Computed values

crystal & symmetry & system & experiment & theory & remark & result \\
\hline
L12 TiAl$_3$ & Pm$\bar{3}$m & - & - & HISS+SOC & doubtful: the k-mesh, or the interpolation on it, may be too coarse & DOS near E$_F$ (about ±0.2 eV) 0.451 states/eV per atom; average Fermi velocity 6.049 10⁵ m/s \\
MoWO6 & P-1 & - & - & HISS & - & largest normal-mode wavenumber at the simulation cell's Brillouin-zone center 1132 1/cm; enthalpy of mixing ΔH$_{mix}$ from the P21/c end members WO$_3$ and MoO$_3$ 8.645 meV atom⁻¹ \\
YIn5O9 & Cm & - & - & GGA-PBEsol & doubtful & static relative permittivity 21.3 \\
tetragonal Fe$_3$CoMn$_2$ & P4/mmm & - & - & PBEsol+SOC & doubtful: the average over energy may be far from the value at the Fermi level itself, and can even change the other way & DOS near E$_F$ (about ±0.2 eV) 1.231 states/eV per atom \\
rhombohedral MgSc$_2$HfO$_6$ & R3 & - & - & r²SCAN & - & mean atomic volume 11.6 A^3/atom \\
Rb4SSe & R-3m & - & - & GGA-PBEsol & - & C$_{33}$ 25.30 GPa; C$_{44}$ 8.39 GPa; Hill-averaged Poisson ratio 0.304; polycrystalline longitudinal sound velocity 2.891 km/s; shear sound speed (polycrystalline) 1.534 km/s; Debye temperature from elastic constants 149.6 K \\
monoclinic ordered In$_{0.5}$Ga$_{0.5}$VO$_4$ & C2/m & - & - & WC & - & calculated bandgap energy 3.03 eV \\
cubic ZrCoNiZn & F$\bar{4}$3m & - & - & GGA-PBEsol & - & DOS near E$_F$ (about ±0.2 eV) 0.828 states/eV per atom; average Fermi velocity 3.164 10⁵ m/s \\
monoclinic Sc$_2$S$_3$ & C2/m & - & Sc2S3 (Fddd): formation enthalpy = -1171.5 kJ/mol (298 K) & r2SCAN+D3(BJ) & - & ΔH$_f$ -2.25 eV per atom \\
In2GaAlP4 & R3m & - & - & PET-OMAD-S+D3(BJ) (machine-learned potential) & - & mean atomic volume 22.2 A^3/atom \\
trigonal CaRhO$_6$Cl & P312 & - & - & rMGGAC & - & effective mass of electrons 2.68 mₑ \\
Cd2SnSiP4 & I-4 & -2.4% biaxial strain in the (110) plane & - & HSE & - & calculated direct gap E$_g$,dir 1.979 eV \\
Ti3V & Cmcm & - & - & rev-vdW-DF2 & - & DOS near E$_F$ (about ±0.2 eV) 1.232 states/eV per atom \\
trigonal Y$_3$SbBi$_2$ & P$\bar{3}$m1 & - & - & GGA-PBEsol & - & C$_{33}$ 88.48 GPa; C$_{44}$ 51.62 GPa; Hill-averaged Poisson ratio 0.266; polycrystalline longitudinal sound velocity 3.775 km/s; shear sound speed (polycrystalline) 2.130 km/s; Debye temperature from elastic constants 227.6 K \\
tetragonal Ba$_2$Y$_2$LiAg$_3$ & I4mm & - & - & SOGGA11 & - & mean atomic volume 31.1 A^3/atom \\
Al5AsSb4 & I-4 & at 1 GPa & - & evGW0@PBEsol & - & calculated direct gap E$_g$,dir 2.111 eV \\
tetragonal Y$_2$O$_2$Te & I4/mmm & +0.8% biaxial strain in the (110) plane & - & HSE & - & calculated direct gap E$_g$,dir 3.061 eV \\
open-framework Si (Si24) & - & +1.12% shear strain between [010] and [001] & unstrained Si (Cmcm): smallest direct gap = 1.51 eV (single crystal, optical absorption) & GGA-PBEsol & - & calculated direct gap E$_g$,dir 0.485 eV \\
tetragonal BaSrCa$_2$Cu & P4/mmm & - & - & PBEsol+D3(BJ) & - & mean atomic volume 37.9 A^3/atom \\
Cd5ZnSe6 & P3m1 & on the lattice of Cd5ZnS6 & - & optB86b-vdW+U & - & calculated direct gap E$_g$,dir 0.780 eV \\
Na2Ag2TiSe4 & C222 & - & - & MACE-MPA-0 (machine-learned potential) & - & ΔH$_f$ -0.79 eV per atom \\
tetragonal CdAs$_2$ & I4$_1$22 & - & - & GGA-PBEsol & - & calculated direct gap E$_g$,dir 0.818 eV \\
orthorhombic ordered Sn$_{0.25}$Si$_{0.5}$Ge$_{0.25}$ & Imm2 & - & - & GGA-PBEsol & - & mean atomic volume 23.8 A^3/atom \\
α-Ti & P63/mmc & -1.2% biaxial strain in the (10-10) plane & unstrained Ti (P63/mmc): volume = 17.64 Å³/atom (diffraction) & AM05 & - & mean atomic volume 16.5 A^3/atom \\